According to HSE03, rhombohedral Nb3HfS6 (R-3) has a theoretical energy band gap of 0.94 eV.
At the DFT-PBEsol level, monoclinic V2Ta2CN3 (Pm) shows a theoretical energy band gap of 0.00 eV.
According to DFT-HSE06, monoclinic AuAgBaF6 (C2) (remark: doubtful: this method may have relaxed the cell to another structure than the given one) has a theoretical energy band gap of 2.64 eV.
In experiments on unstrained BN (phase not stated), the band gap is 5.8 eV (298 K). According to GFN1-xTB (tight binding), w-BN (P63mc) (-2.4% uniaxial strain along [1-100]) has a theoretical energy band gap of 9.45 eV.
At the TPSS level, tetragonal Pb3SSe2 (I4/mmm) shows a theoretical energy band gap of 0.39 eV.
According to revPBE0, cubic AgLaCs2Br6 (Fm-3m) has a theoretical energy band gap of 5.50 eV.
At the rVV10 level, trigonal PtTiS3Se (P3m1) (ε_biax = +1.6% in the (0001) plane, all other strains zero) shows a theoretical energy band gap of 0.00 eV.
According to DFT-HSE06, RbAuS (Cmcm) has a theoretical energy band gap of 2.96 eV.
At the HSE12 level, rhombohedral TiHf2N2 (R-3m) shows a theoretical energy band gap of 0.00 eV.
According to DFT-HSE06, rhombohedral CuBaAs2 (R-3m) (constrained to the BaRhAs2 lattice) has a theoretical energy band gap of 0.00 eV.
According to TM, hexagonal ordered Ge0.5Si0.5C (P-6m2) (under 6 GPa) has a theoretical energy band gap of 1.12 eV.
At the HISS level, tetragonal SnLaZn (I4/mmm) (constrained to the MgLaSn lattice) shows a theoretical energy band gap of 0.00 eV.
At the evGW0@r2SCAN level, Cs2Bi2O5 (P1) (-2.25% uniaxial strain along [100]) shows a theoretical energy band gap of 3.27 eV.
At the DFT-HSE06 level, rhombohedral AuCs2I (R-3m) shows a theoretical energy band gap of 3.53 eV.
According to HISS+SOC, monoclinic Ga2InTe2Se (Cm) ((001) biaxial strain, ε = -3%) has a theoretical energy band gap of 1.89 eV.
At the DFT-HSE06 level, orthorhombic Al3In2As3P2 (Imm2) shows a theoretical energy band gap of 1.90 eV.
At the DFT (LDA) level, double antiperovskite Na6OSI2 shows a theoretical energy band gap of 2.11 eV.
At the DFT (LDA) level, monoclinic AlInB2N4 (Pm) shows a theoretical energy band gap of 2.26 eV.
At the PBEsol+DMFT level, atokite (SnPd3) ((111) biaxial strain, ε = -0.75%) shows a theoretical energy band gap of 0.00 eV.
At the DFT-PBEsol level, monoclinic PbSc4Ge3 (Cm) shows a theoretical energy band gap of 0.00 eV.
According to DFT-HSE06, La2FeAlO6 (I4/m) (-1.5% biaxial strain in the (001) plane) (remark: not the ground state; doubtful: two programs disagree under PBEsol) has a theoretical energy band gap of 3.63 eV.
At the HSE03 level, AgSn2Te3 (Immm) (+3% uniaxial strain along [010]) shows a theoretical energy band gap of 0.00 eV.
As measured, InNaS2 (R-3m) has a band gap of 2.3 eV. At the WC level, trigonal InNaS2 (P-3m1) shows a theoretical energy band gap of 1.87 eV.
At the DSH level, rhombohedral Ba4N2HCl (R-3m) shows a theoretical energy band gap of 2.81 eV.
According to DFT (LDA), Cu3Au-type Ni3Pt ((110) biaxial strain, ε = +1%) has a theoretical energy band gap of 0.00 eV.
At the HSE06+D3(BJ) level, monoclinic NbTe2Cl2 (C2/m) shows a theoretical energy band gap of 0.53 eV.
At the DFT-HSE06 level, tetragonal SiPtO4 (I41md) shows a theoretical energy band gap of 3.13 eV.
Experimentally, SnMgLi2Se4 (orthorhombic diamond-like, Pmn21) has a band gap of 2.62 eV (powder, 300 K, UV-vis-NIR diffuse reflectance). According to DFT-HSE06, tetragonal SnMgLi2Se4 (I-4) has a theoretical energy band gap of 2.79 eV.
As measured, unstrained Ti (P63/mmc) has a band gap of 0 eV (a metal, no gap). According to TM, alpha-titanium (uniaxially strained by +0.5% along [11-20]) has a theoretical energy band gap of 0.00 eV.
At the PBEsol+DMFT level, Zr2IrNi3 (R-3m) shows a theoretical energy band gap of 0.00 eV.
According to DD-RSH-CAM, monoclinic Zn2SrCl6 (C2/m) has a theoretical energy band gap of 8.13 eV.
At the DFT-HSE06 level, trigonal YLiTe2 (P3m1) shows a theoretical energy band gap of 2.03 eV.